r2SCAN gives orthorhombic PbSi3C2Ge2 [Cmm2] (-3% [001] uniaxial strain) a longest distance from Pb to its first shell of neighbours of 2.663 Å and a mean transverse strain of 0.861 %.

r2SCAN predicts that rocksalt HfC [Fm-3m] has a Poisson's ratio (Hill average) of 0.186, a longitudinal speed of sound in a polycrystal of 6.322 km/s, a transverse speed of sound in a polycrystal of 3.928 km/s and an elastic Debye temperature of 555.5 K. Experiment gives HfC (Fm-3m) a Poisson's ratio of 0.16 and a Debye temperature of 549 K (NaCl type, calorimetric).

r2SCAN predicts that tetragonal ZnHgSe2 [P4/mmm] (at p = 1.5 GPa) has a lattice constant a of 3.907 Å, a lattice constant c of 5.520 Å, a density of 8.354 g/cm³, a mean distance to the nearest neighbour of 2.760 Å and a mean distance from the Zn site to its 6 nearest neighbours of 2.762 Å.

r2SCAN gives trigonal HfSiC2 [P3m1] a bulk modulus of 174 GPa.

vdW-DF2 gives half-Heusler YNiBi a lowest optical phonon at the zone centre (negative if imaginary) of 130.7 cm⁻¹.

GFN1-xTB (tight binding) predicts that rhombohedral GeSi3 [R-3m] has a bulk modulus of 81 GPa.

MACE-MPA-0+D3(BJ) (machine-learned potential) gives hexagonal CsBr [P63/mmc] a formation energy of -1.97 eV per atom. In the lab, CsBr (cubic, Pm-3m) shows a formation enthalpy of -405.4 kJ/mol (298 K).

PBE gives rhombohedral Sn5Ge2Si3 [R3m] (+1.5% [0001] uniaxial strain) a lattice constant a of 4.308 Å, a lattice constant c of 54.20 Å, a density of 4.705 g/cm³, a mean distance to the nearest neighbour of 2.568 Å, a shortest distance from Sn to its first shell of neighbours of 2.643 Å and a longest distance from Sn to its first shell of neighbours of 2.908 Å.

LDA predicts that rocksalt CdS has a longitudinal speed of sound in a polycrystal of 4.826 km/s, a transverse speed of sound in a polycrystal of 2.522 km/s and an elastic Debye temperature of 313.6 K. As measured, CdS (P63mc) has a longitudinal speed of sound of 4.5 km/s (single crystal, 300 K, piezoelectrically active mode) and a transverse speed of sound of 1.76 km/s. As measured, CdS (wurtzite, P63mc) has a Debye temperature of 219 K (0 K).

PBE predicts that hexagonal NbWAl [P-6m2] has a lowest optical phonon at the zone centre (negative if imaginary) of -215.3 cm⁻¹.

LDA gives 1T-TaS2 (remark: without LO-TO splitting) a highest zone-center phonon of 382 cm⁻¹. In the lab, TaS2 (2H, P63/mmc) shows a highest zone-centre phonon of 404 cm⁻¹ (single crystal, 300 K, Raman spectroscopy).

PET-MAD-S 1.6 (machine-learned potential) predicts that orthorhombic W10GeSi5 [Fmm2] (+3.6% strain along [010], no Poisson relaxation) has an energy relative to the unstrained cell of 22.36 meV/atom and a uniaxial stress, positive in tension of 13.32 GPa.

LDA gives rhombohedral Pb2Si3C3Sn2 [R3m] (at p = 12 GPa) a lattice constant a of 3.125 Å, a lattice constant c of 56.08 Å, a density of 8.108 g/cm³, a mean distance to the nearest neighbour of 2.175 Å, a shortest distance from C to its first shell of neighbours of 1.802 Å and a longest distance from C to its first shell of neighbours of 2.022 Å.

PBE gives InAlO3 [R32] (-1.5% biaxial strain in the (11-20) plane) a strain normal to the (11-20) plane of 1.217 %.

MACE-MPA-0 (machine-learned potential) gives orthorhombic Ta2AuAg [Pmmm] a lowest optical phonon at the zone centre (negative if imaginary) of 70.79 cm⁻¹.

LDA gives hexagonal Hf3C2 [P63/mmc] a density of states within about 0.2 eV of the Fermi level of 0.265 states/eV per atom.

PBE predicts that hexagonal LuPdGe [P63mc] has a density of 10.18 g/cm³, a mean distance to the nearest neighbour of 2.689 Å, a lattice constant a of 4.379 Å, a lattice constant c of 6.955 Å and a mean distance from the Pd site to its 7 nearest neighbours of 2.788 Å.

PBE predicts that tetragonal NiGa4 [I4/mmm] has a formation energy of -0.17 eV per atom.

PBE+D3(BJ) gives hexagonal TaWS2Te2 [P-6m2] a formation energy of -0.61 eV per atom.

LAK gives tetragonal Ca2BiTaO6 [P4/mmm] (remark: doubtful: it includes the strain energy of another functional's geometry) a formation energy of -2.37 eV per atom.

PBEsol predicts that rocksalt SrS (+1.2% isotropic strain within the (110) plane) has a volume of 27.1 Å³ per atom. Experimentally, unstrained SrS (Fm-3m) has a volume of 27.27 Å³/atom (diffraction).

rev-vdW-DF2 gives trigonal Cd2PI [P3m1] (-0.8% isotropic strain within the (0001) plane) an energy relative to the unstrained cell of 1.404 meV/atom and a mean in-plane stress, positive in tension of -0.744 GPa.

SevenNet-0 (machine-learned potential) predicts that monoclinic Pt2Ni2GeSi3 [Pm] has a lowest optical phonon at the zone centre (negative if imaginary) of 63.05 cm⁻¹.

r2SCAN gives cubic LiTaRu2 [Fm-3m] a volume of 14.1 Å³ per atom.

PBE gives trigonal Rb2ZrF6 [P-3m1] a density of 3.746 g/cm³, a mean distance to the nearest neighbour of 2.240 Å, a lattice constant a of 6.249 Å, a lattice constant c of 4.931 Å and a mean distance from the Zr site to its 6 nearest neighbours of 2.032 Å. Measurements on it find a = 6.16, c = 4.82 Å (diffraction).

PBEsol predicts that Si5C4Sn [R3m] (at 20 GPa) has a density of 4.588 g/cm³, a mean distance to the nearest neighbour of 1.822 Å, a shortest distance from Sn to its first shell of neighbours of 2.074 Å, a longest distance from Sn to its first shell of neighbours of 2.074 Å and a change in volume of -19.70 %.

PBEsol gives trigonal Hf2ZrMoN4 [P3m1] (+2% isotropic strain within the (0001) plane) a density of states within about 0.2 eV of the Fermi level of 0.367 states/eV per atom, an energy relative to the unstrained cell of 10.44 meV/atom and a mean in-plane stress, positive in tension of 7.355 GPa.

vdW-DF-C09 predicts that MgZn2S2Se [P3m1] (+1.5% biaxial strain in the (0001) plane) has a volume of 22.4 Å³ per atom.

HSE06@PBE predicts that SnGeSi6 [P-42m] (+2.25% uniaxial strain along [110]) has a calculated band gap of 0.64 eV.

PBEsol gives Bi-IV (+1% (100) biaxial strain, out-of-plane dimension fixed) a density of states within about 0.2 eV of the Fermi level of 0.561 states/eV per atom and a mean in-plane stress, positive in tension of 1.161 GPa.

PBEsol gives In2AlGaO6 [Cm] (-4.5% biaxial strain in the (100) plane) a lattice constant a of 13.40 Å, a lattice constant b of 3.053 Å, a lattice constant c of 5.693 Å, a density of 6.085 g/cm³, a mean distance to the nearest neighbour of 1.850 Å and a shortest distance from O to its first shell of neighbours of 1.747 Å.

Tersoff (force field) predicts that 4H-SiC [P63mc] (+1% uniaxial strain along [11-20]) has a volume of 10.4 Å³ per atom. In experiments on unstrained SiC (R3m), the volume is 10.36 Å³/atom (diffraction).